Calculated properties

- Ga2BNAs2 (space group Cm, monoclinic): HSEsol volume 15 Å^3/atom
- IrRbS2 (space group R-3m, rhombohedral): WC volume 21 Å^3/atom
- PdLaSi (space group I41md, tetragonal), ε_[110] = +1.5%, uniaxial: OFR2 volume 22 Å^3/atom
- RhNaCs2F6 (space group Fm-3m, cubic), +4.5% isotropic strain within the (001) plane: DFT-PBEsol volume 17 Å^3/atom
- TiZnAg2S4 (space group I-4, tetragonal): DFT-PBEsol volume 21 Å^3/atom
- Pt2CuAl (space group P4/mmm): optB88-vdW volume 14 Å^3/atom
- NaScGeBr3Cl3 (space group P1): DFT-PBEsol volume 27 Å^3/atom
- Cu5Pt3 (space group R-3m, rhombohedral): LAK volume 14 Å^3/atom
- PdKCsH2 (space group R3m, rhombohedral): DFT-r2SCAN volume 29 Å^3/atom
- Ca3Fe2O5 (space group Immm): r2SCAN+rVV10 volume 12 Å^3/atom
- Zn2STe (space group P3m1, trigonal), ε_[11-20] = +3%, uniaxial: Stillinger-Weber (force field) volume 24 Å^3/atom
- Ca6La3SrBa2 (space group I4mm, tetragonal): DFT-r2SCAN volume 46 Å^3/atom
- Rh7Ti (space group Fm-3m, cubic), +2% isotropic strain within the (001) plane: PET-MAD-S 1.6 (machine-learned potential) volume 14 Å^3/atom
- lanthanum(III) selenide (La2Se3) (space group C2/c, monoclinic): DFT-PBEsol volume 34 Å^3/atom
- Cs2H2FI3 (space group Fmm2, orthorhombic): ωB97X volume 39 Å^3/atom
- ScBrCl2 (space group P1, triclinic): DFT (LDA) volume 25 Å^3/atom
- TaAu3Se2Te2 (space group Cmm2, orthorhombic): DFT-r2SCAN volume 29 Å^3/atom
- SrAg4P2 (space group R-3m): PET-OMat-S (machine-learned potential) volume 20 Å^3/atom
- pyrochlore Sc2Si2O7 (space group Fd-3m), at 8 GPa: DFT-r2SCAN volume 9 Å^3/atom; vs experimental value: Sc2Si2O7 (C2/m) at ambient pressure: volume 11.47 Å³/atom (diffraction)
- Hf2CAl (space group R3m, rhombohedral): vdW-DF3-opt1 volume 16 Å^3/atom
- Zn3Cd3O2Te4 (space group Cm, monoclinic): DFT-PBEsol volume 25 Å^3/atom
- ZnCdAlGa3O8 (space group P-1): MACE-MPA-0 (machine-learned potential) volume 11 Å^3/atom
- Ca2Sr2BaTe5 (space group C2/m, monoclinic): DFT-r2SCAN volume 37 Å^3/atom
- barium metatantalate (BaTa2O6) (space group P-31m, trigonal): DFT-PBEsol volume 15 Å^3/atom
- CaMnRhP2 (space group I-4m2), +0.5% uniaxial strain along [100]: DFT-PBEsol volume 15 Å^3/atom
- CdN6 (space group C2, monoclinic): DFT (LDA) volume 13 Å^3/atom
- Cu2CaSiTe4 (space group I-42m, tetragonal): DFT-HSE06 volume 30 Å^3/atom
- InCuHf2 (space group P4/mmm, tetragonal): HISS volume 19 Å^3/atom
- AuCs3IBr (space group Imm2, orthorhombic): optPBE-vdW volume 53 Å^3/atom
- GaInSc2N4 (space group R3m, rhombohedral): vdW-DF3-opt1 volume 11 Å^3/atom
- rhombohedral vanadium sesquioxide, -2.4% isotropic strain within the (10-10) plane: HSEsol volume 10 Å^3/atom; vs experimental value: unstrained V2O3 (R-3c): volume 9.86 Å³/atom (diffraction)
- BeMgGe2As4 (space group I-4, tetragonal): PET-OMAD-S (machine-learned potential) volume 22 Å^3/atom